How well do first-principles methods describe C16H24AgKN4O12 (I4/m)?

Volume: calculated: r2SCAN+rVV10 9.08 Å³/atom | lab: 9.69 Å³/atom (100 K, diffraction)